First-principles data

Q: What does mTASK give for Rb4SeTe (P4/mmm, no. 123) (on the lattice of K4SeTe)?
A: The calculated energy band gap is 5.54 eV.

Task: estimate the hybrid DFT (HSE06) result for SrMo2Si2C (P4/mmm, no. 123) (+3.6% shear strain between [100] and [001]).
Answer: calculated energy band gap 0.00 eV

Q: What does DFT (LDA) give for CdZn5Se6 (P3m1)?
A: The calculated energy band gap is 0.80 eV.
Experimentally, CdZn5Se6 (alloy, F-43m) has a band gap of 2.43 eV (295 K, free-exciton photoluminescence).

Task: estimate the HISS+SOC result for A15 Nb3Ge (Pm-3n, no. 223).
Answer: calculated energy band gap 0.00 eV
When it is measured, the band gap is 0 eV (a metal, no gap).

Q: What does DD-r2SCANH give for NaIrS2 (P-3m1)?
A: The calculated energy band gap is 2.07 eV.

Task: estimate the BLYP result for InAl2N3 (P3m1) (at 1.5 GPa).
Answer: calculated energy band gap 1.21 eV

Q: What does hybrid DFT (HSE06) give for In2HfBr6 (C2/m)?
A: The calculated energy band gap is 3.44 eV.

Task: estimate the hybrid DFT (HSE06) result for BaCaS2O8 (R-3, no. 148).
Answer: calculated energy band gap 8.07 eV